## ordered Cd0.5Zn0.5Te (P3m1, #156), +0.8% biaxial strain in the (0001) plane
DFT (PBE) results
V/N: 33 Å^3/atom

## MgCuPI (Pmm2, #25), at 1 GPa
r2SCAN meta-GGA results
V/N: 25 Å^3/atom

## SnInAuPd3 (P3m1, #156)
MACE-MPA-0 (machine-learned potential) results
V/N: 18 Å^3/atom

## Ta2O5 (Pmm2, #25), +2% biaxial strain in the (001) plane
SevenNet-0 (machine-learned potential) results
V/N: 13 Å^3/atom
lab value: unstrained Ta2O5 (Pmmm): volume 12.73 Å³/atom (diffraction)